Computed values

HSE06@PBE run on GaAl2N3 [I4/mmm], +3% uniaxial strain along [100] finished: calculated lowest direct bandgap = 4.233 eV [measured: GaAl2N3 (alloy, P63mc): band gap = 4.87 eV (film, optical transmittance and reflectance)]
HSE run on elpasolite Cs2NaInF6 finished: calculated lowest direct bandgap = 7.848 eV
HSEsol run on beryllium telluride (BeTe) [F-43m], under biaxial strain of +1.6% in the (001) plane finished: calculated lowest direct bandgap = 4.354 eV [measured: unstrained BeTe (zinc blende, F-43m): smallest direct gap = 4.1 eV (300 K, optical reflection)]
HSE06@PBE run on 2H-LiNbS2 [P63/mmc] finished: calculated lowest direct bandgap = 2.118 eV
DFT-LDA run on titanium orthosilicate (TiSiO4) [F-43m] finished: calculated lowest direct bandgap = 4.445 eV
r²SCAN run on 2H-zinc monosulfide, pressure: 2.5 GPa finished: calculated lowest direct bandgap = 2.943 eV [measured: ZnS (2H, P63mc) at ambient pressure: band gap = 3.91 eV (2 K, gap at Gamma)]
HSE06@PBE run on CuAu-ordered Ga0.5Al0.5As, uniaxially strained by -1.2% along [001] finished: calculated lowest direct bandgap = 1.793 eV
DFT-LDA run on caesium silver bismuth chloride double perovskite [Fm-3m], pressure: 1 GPa finished: calculated lowest direct bandgap = 2.576 eV
AM05 run on 3C-carborundum [F-43m], pressure: 5 GPa finished: calculated lowest direct bandgap = 4.468 eV [measured: SiC (3C, F-43m) at ambient pressure: smallest direct gap = 6.0 eV (298 K)]
HSE06+D3(BJ) run on antifluorite Mg2Ge [Fm-3m], on the lattice of Mg2Si finished: calculated lowest direct bandgap = 1.876 eV [measured: unstrained Mg2Ge (antifluorite, Fm-3m): smallest direct gap = 1.64 eV (E0 transition at k = 0, tentative assignment, electroreflectance)]
GW (G₀W₀@PBE) run on sodium acid fluoride (NaHF2) [R-3m] finished: calculated lowest direct bandgap = 11.49 eV
PBE0@PBE run on calcium carbodiimide (CaCN2) [R-3m] finished: calculated lowest direct bandgap = 6.402 eV